1. matlockite (PbClF) (P4/nmm): HSE06 theoretical Eg^dir 4.62 eV [expt.: band gap = 5.2 eV (single crystal, reflection spectroscopy)]
2. Ag2BiInTe4 (I-42m): HSE06 theoretical Eg^dir 1.42 eV
3. clathrate-I Ge19Sb4I4: HSE06 theoretical Eg^dir 1.75 eV
4. Mg2Zn3SeS4 (I-4m2): HSE06 theoretical Eg^dir 3.47 eV, mass density 3.46 g/cc, energy above the convex hull of competing phases 37 meV per atom
5. Cu2PdWSe4 (P-42m): HSE06 theoretical Eg^dir 1.78 eV
6. CuAlGe2As4 (I-4): HSE06 theoretical Eg^dir 0.95 eV, mass density 5.00 g/cc, energy above the convex hull of competing phases -1 meV per atom
7. BaSnV2O8 (C2/m): HSE06 theoretical Eg^dir 5.12 eV
8. KNa(N3)2 (P4/nbm): r2SCAN theoretical Eg^dir 4.34 eV